Simulation summary

Compound, Symmetry, System, Theory, Remark, Result, experiment
aluminum tungsten oxide AlWO₄, C2/m, -, DFT-HSE06, -, magnetization M 0.0 μB/atom, -
intermetallic LaAg₅(0001) surface, P6/mmm, -, the study of adsorption in HSE06 (starting from r²SCAN's structures), -, energy of hydrogen adsorption with the Heyd–Scuseria–Ernzerhof (HSE06) functional -0.27 eV; adsorption energy E_ads of CO calculated with the HSE06 hybrid functional -0.61 eV; HSE06-calculated ΔE_H* − ΔE_CO* 0.34 eV, -
copper titanium ruthenium oxide CuTiRuO₆, P4₂nm, -, DFT-r2SCAN, -, volume 10 Å³ per atom, -
beta-NaFeO2-type GaLiSe₂, -, -, DFT-r2SCAN, -, bulk modulus B 39 GPa, -
sodium manganese titanium oxide NaMn₆Ti₈O₂₄, Pmmm, -, DFT-HSE06, -, theoretical Eg 1.5 eV, -
molybdenum gallium carbide Mo₃Ga₂C, P4₁32, -, DFT-r2SCAN, -, magnetization M 0.0 μB/atom, -
bismuth tantalum oxide Bi₁₂TaO₂₀, I23, -, r²SCAN+rVV10, -, bulk modulus B 60 GPa, -
HgZnBeTe3, Pmn21, (010) surface, r²SCAN+rVV10, -, surface formation energy 0.3 J m⁻², -
InZn₅Cd₄MgLiS₁₂, P2/m, -, r²SCAN+rVV10, -, density ρ 4.12 g/cm^3; ΔE vs. competing phases 48 meV per atom; E_coh per atom 3.31 eV/atom, -
Gd4Cu2O, I4/mmm, -, DFT-r2SCAN, the magnetic order is undecided, magnetization M 0.0 μB/atom, -
Nb₂IF₄(411) surface, Im3̄m, -, r²SCAN+rVV10, -, surface formation energy 0.3 J m⁻², -
Cd₂Sb₂Se₃S₂, P6₃mc, -, r²SCAN+rVV10, -, volume 26 Å³ per atom, -
cesium barium strontium oxide Cs₂Ba₂SrO₄, P3̄m1, -, r²SCAN+rVV10, -, density ρ 5.49 g/cm^3; ΔE vs. competing phases 26 meV per atom; E_coh per atom 4.46 eV/atom, -
copper ruthenium iodide CuRu₂I₆, Cm, -, DFT-r2SCAN, -, volume 30 Å³ per atom, -
PbSiC₂, Pna2₁, -, DFT-r2SCAN, -, density ρ 7.83 g/cm^3; ΔE vs. competing phases 747 meV per atom; E_coh per atom 5.08 eV/atom, -
BaSF, Cmce, -, DFT-r2SCAN, -, magnetization M 0.0 μB/atom, -
RaB₂O₄(110) surface, Pnnm, -, r²SCAN+rVV10, -, E_vac − E_VBM 6.1 eV, -
S₃O₈, P1, -, HSEsol, -, volume 18 Å³ per atom, -
defect chalcopyrite In₂HgTe₄, -, -, r²SCAN+rVV10, -, volume 35 Å³ per atom, volume 33.81 Å³/atom (diffraction)
FePt2Zn, P4/mmm, -, DFT-r2SCAN, -, bulk modulus B 207 GPa, -
B4AsP3, P3m1, -, r²SCAN+rVV10, -, ΔEf -0.4 eV/atom, -
In4SeS4, Cm, -, DFT-HSE06, -, "theoretical smallest direct band-gap energy Eg,dir 1.75 eV; theoretical band gap with SOC 1.18 eV", -
Si₁₂AsN₁₅, P3, -, DFT-HSE06, -, volume 11 Å³ per atom, -
Si3As, P-3m1, -, r²SCAN+rVV10, -, ΔEf 0.0 eV/atom, -